First-principles data

Q: What does DFT (PBEsol) give for rock salt SnP (space group No. 225)?
A: The vL (polycrystal) is 4.860 km/s, the vt (polycrystal) is 2.666 km/s and the Debye temperature ΘD from the average sound velocity is 321.0 K.

Task: estimate the PET-OMat-S (machine-learned potential) result for tetragonal CaLi2Zn2 (space group No. 139) (remark: without LO-TO splitting).
Answer: maximum zone-center phonon frequency (no LO-TO splitting) 346 1/cm

Q: What does DFT (PBEsol) give for trigonal CdHg2S3 (space group No. 156) (remark: doubtful: two programs disagree under PBEsol)?
A: The c-axis component of the lattice thermal conductivity tensor at 300 K is 1.440 W/m-K.

Task: estimate the DFT (PBEsol) result for tetragonal Zr4MgSn (space group No. 97).
Answer: theoretical bandgap 0.00 eV

Task: estimate the DFT (PBEsol) result for tetragonal LaRhSiN (space group No. 129).
Answer: bulk modulus 161 GPa

Task: estimate the DFT (r2SCAN) result for tetragonal Y2Sc2Si2N (space group No. 139) (on the lattice of Y2Sc2Ge2N).
Answer: bulk resistivity at room temperature 112.6 μΩ·cm

Task: estimate the DD-PBE0 result for tetragonal Al2AsSb (space group No. 115) (-1% uniaxial strain along [110]).
Answer: theoretical direct band gap 1.114 eV

Q: What does EV93 give for tetragonal MgHg2MnTe4 (space group No. 115) (remark: not the ground state)?
A: The highest spin magnetic moment among all atomic sites is 4.314 Bohr magnetons.

Q: What does DFT (r2SCAN) give for monoclinic K3RbGe2As4 (space group No. 8)?
A: The mean atomic volume is 31.7 Å3/atom.

Task: estimate the rev-vdW-DF2 result for tetragonal RhPd5 (space group No. 123) (-1% biaxial strain in the (100) plane).
Answer: mean atomic volume 14.6 Å3/atom

Task: estimate the HSEsol result for tetragonal PtNi2Ga (space group No. 123).
Answer: theoretical bandgap 0.00 eV

Q: What does PET-MAD-S 1.6 (machine-learned potential) give for hexagonal Ti4ZnInN2 (space group No. 187) (-2% uniaxial strain along [1-100])?
A: The mean atomic volume is 13.5 Å3/atom.

Q: What does hybrid DFT (HSE06) give for orthorhombic Pd4Au (space group No. 71) (+0.5% biaxial strain in the (010) plane)?
A: The theoretical bandgap is 0.00 eV.

Task: estimate the SOGGA11 result for blue gold (AuIn2) (+1.5% uniaxial strain along [110]).
Answer: density of states within about 0.2 eV of the Fermi energy 0.334 states/eV per atom, average band velocity magnitude at EF 11.93 10⁵ m/s, energy relative to the unstrained structure 0.653 meV per atom and axial stress under uniaxial loading (tensile positive) 0.822 GPa

Task: estimate the HISS result for monoclinic CoInSi (space group No. 11) (+3% biaxial strain in the (010) plane).
Answer: theoretical bandgap 0.00 eV

In experiments on unstrained TiIrGe (Pnma), the band gap is 0 eV (a metal, no gap).
Q: What does PBEsol+DMFT give for hexagonal TiIrGe (space group No. 187) (-0.75% uniaxial strain along [0001])?
A: The theoretical bandgap is 0.00 eV.

Task: estimate the DFT (r2SCAN) result for trigonal In5GaSb6 (space group No. 157).
Answer: mass density 5.582 g/cc, avg. NN distance rNN 2.762 angstrom, unit cell dimension a 7.918 angstrom, c-axis lattice parameter 7.530 angstrom and average nearest-neighbor distance at the 4-coordinate Sb site 2.809 angstrom

Q: What does PET-OMat-S (machine-learned potential) give for orthorhombic Cr2FeAl (space group No. 47) (+1.2% biaxial strain in the (001) plane) (remark: without LO-TO splitting)?
A: The maximum zone-center phonon frequency (no LO-TO splitting) is 409 1/cm.

As measured, Sn (I41/amd) has a volume of 27.06 Å³/atom (298 K, diffraction).
Task: estimate the DFT (r2SCAN) result for beta-Sn (space group I41/amd).
Answer: mean atomic volume 27.6 Å3/atom

Q: What does hybrid DFT (HSE06) give for monoclinic Ag2Ga2S3Se (space group No. 5)?
A: The unit cell dimension a is 12.06 angstrom, the b lattice parameter is 5.788 angstrom, the c-axis lattice parameter is 5.880 angstrom, the mass density is 4.881 g/cc, the avg. NN distance rNN is 2.375 angstrom and the angle between the a and c axes of the conventional cell is 118.4 deg.

Q: What does SOGGA give for tetragonal Ta2ZnAl (space group No. 139) (remark: doubtful)?
A: The average band velocity magnitude at EF is 4.764 10⁵ m/s.

Task: estimate the DFT (PBEsol) result for tetragonal LuPd2Ga2 (space group No. 139).
Answer: mean atomic volume 17.3 Å3/atom

Q: What does DFT (r2SCAN) give for tetragonal SnSi5C6 (space group No. 115)?
A: The E_f is -0.11 eV atom⁻¹.

Task: estimate the DFT (r2SCAN) result for tetragonal MnZnSi (space group No. 139).
Answer: E_f 0.07 eV atom⁻¹

Q: What does MS1 give for cubic TiV2Cu (space group No. 216)?
A: The mean atomic volume is 13.6 Å3/atom.

Task: estimate the DFT (PBEsol) result for SnGeSi4 (space group P3m1) (-0.8% uniaxial strain along [0001]).
Answer: density of states within about 0.4 eV of the Fermi energy 0.097 states/eV per atom, energy relative to the unstrained structure 0.657 meV per atom and axial stress under uniaxial loading (tensile positive) -1.179 GPa

Task: estimate the DFT (PBEsol) result for tetragonal ZnIn2SnN4 (space group No. 82) (remark: without LO-TO splitting).
Answer: maximum zone-center phonon frequency (no LO-TO splitting) 606 1/cm

Task: estimate the MACE-MPA-0 (machine-learned potential) result for cubic HfFe4Pd (space group No. 216) (remark: without LO-TO splitting).
Answer: maximum zone-center phonon frequency (no LO-TO splitting) 247 1/cm

Q: What does DFT (PBEsol) give for tetragonal Mg5Se2Te3 (space group No. 119)?
A: The mean atomic volume is 30.3 Å3/atom.

Measurements on NbNi2Ga (Heusler, Fm-3m) find a band gap of 0 eV (a metal, no gap).
Task: estimate the vdW-DF-cx result for tetragonal NbNi2Ga (space group No. 123).
Answer: theoretical bandgap 0.00 eV

Task: estimate the DFT (r2SCAN) result for tetragonal WRuCu2 (space group No. 139).
Answer: bulk resistivity × MFP, basal plane 7.211 10⁻¹⁶ Ω m² and ρ × λ parallel to the c axis 19.88 10⁻¹⁶ Ω m²

Q: What does PET-OMat-S (machine-learned potential) give for La3YSb2Se2 (space group Pm)?
A: The mean atomic volume is 30.5 Å3/atom.